r2SCAN+U predicts that FeB2O4 [P-1] has a ΔEf of -2.33 eV/atom.
r2SCAN+U gives Gd2Ni2O5 [P4/mmm] a ΔEf of -2.39 eV/atom.
r²SCAN predicts that scheelite-type CaZnF4 has a ΔEf of -3.40 eV/atom.
Experimentally, MoO3 (molybdite, Pnma) has a formation enthalpy of -745.2 kJ/mol (298 K). r²SCAN gives MoO3 [Pna21] a ΔEf of -2.07 eV/atom.
r²SCAN predicts that a chemically disordered alloy of BaTi0.476Sn0.524O3 [Pm-3m] has a ΔEf of -2.91 eV/atom.
r2SCAN+U predicts that SrV4O8 [C2/m] has a ΔEf of -2.61 eV/atom.
r2SCAN+rVV10 predicts that CdIn2GeAs4 [I-42m] has a ΔEf of -0.24 eV/atom.
In experiments on SnWO4 (phase not stated), the formation enthalpy is -1163 kJ/mol (298 K). r²SCAN predicts that SnWO4 [Pnna] has a ΔEf of -2.02 eV/atom.
r²SCAN predicts that ordered Hf0.5Zr0.5O2 [Cmmm] has a ΔEf of -3.72 eV/atom.
r²SCAN gives ordered Sc1.5Al0.5N [P6_3/mmc] a ΔEf of -1.57 eV/atom.
r2SCAN+U gives a chemically disordered alloy of CaV0.5Ti0.5O3 [Pnma] a ΔEf of -3.20 eV/atom.
r2SCAN+U gives Ruddlesden-Popper dicalcium manganate [I4_1/acd] a ΔEf of -2.78 eV/atom.
r²SCAN predicts that melilite-type Ba2ZnGe2O7 has a ΔEf of -2.38 eV/atom.
r²SCAN gives a chemically disordered alloy of Ga1.5Rh0.5Se3 [Cc] (remark: The cell didn't keep the structure that is given, since its atoms moved up to 1.0 Å from their sites, so its values are those of a distorted form) a ΔEf of -0.50 eV/atom.
r²SCAN gives Ba6Sr2Mg [C2/m] a ΔEf of -0.02 eV/atom.
r2SCAN+rVV10 predicts that TeI3Cl [Pmn2_1] has a ΔEf of -0.24 eV/atom.
r2SCAN+rVV10 predicts that a random alloy of Ge0.938Pb0.062Se [Pnma] has a ΔEf of -0.24 eV/atom.
r²SCAN gives a random alloy of Ti0.975Ce0.025O2 [Pbca] a ΔEf of -3.32 eV/atom.
r²SCAN predicts that a random alloy of Sc0.25Ti0.75Pd2In [Fm-3m] has a ΔEf of -0.69 eV/atom.
r2SCAN+rVV10 predicts that a random alloy of Mo0.75Ru0.25S2 [R3m] has a ΔEf of -0.78 eV/atom.
r²SCAN predicts that a chemically disordered alloy of Ti0.5Ta0.5Fe2 [P6_3/mmc] has a ΔEf of -0.14 eV/atom.
Experimentally, In2Se3 (R3m) has a formation enthalpy of -275.8 kJ/mol (recommended value from an assessment of experiments). r2SCAN+rVV10 gives indium sesquiselenide (In2Se3) [P-3m1] a ΔEf of -0.65 eV/atom.
r²SCAN gives Zr5Pd9P7 [Amm2] a ΔEf of -1.01 eV/atom.
r2SCAN+rVV10 gives C22H24O16Pr2 [P-1] a ΔEf of -0.83 eV/atom.